Task: estimate the HSE06 result for LN-type ZnSnO3 ((11-20) plane strained biaxially by +1%).
Answer: computed electronic band gap 3.00 eV
In experiments on unstrained ZnSnO3 (R3c), the band gap is 3.4 eV.

Q: What does r2SCAN give for ZrTi2CuO (I4/mcm)?
A: The electrical resistivity at 300 K is 90.5 μΩ-cm.

Q: What does r2SCAN give for CsHBrI (Pm, No. 6)?
A: The electron effective mass is 0.38 mₑ.

Q: What does PET-OMAD-S (machine-learned potential) give for anatase (TiO2) (+1.6% strain along [001], no Poisson relaxation) (remark: without LO-TO splitting)?
A: The highest-frequency Γ mode without LO–TO splitting is 606 cm⁻¹.
Experimentally, unstrained TiO2 (anatase, I41/amd) has a highest zone-centre phonon of 639 cm⁻¹ (powder, Raman).

Q: What does HSE06 give for Zn2Si (P-3m1, No. 164) (using the Zn2Ga cell parameters)?
A: The computed electronic band gap is 0.00 eV.

Q: What does HISS give for KTaAs2 (I-42d, No. 122)?
A: The computed electronic band gap is 1.24 eV.

Task: estimate the CHGNet 0.3.0 (machine-learned potential) result for Sr2PdCu (R3m, No. 160) ((11-20) plane strained biaxially by -2%) (remark: without LO-TO splitting).
Answer: highest-frequency Γ mode without LO–TO splitting 154 cm⁻¹

Q: What does PET-MAD-S 1.6 (machine-learned potential) give for CuHg2AlTe4 (I-4, No. 82)?
A: The formation enthalpy is -0.32 eV/atom.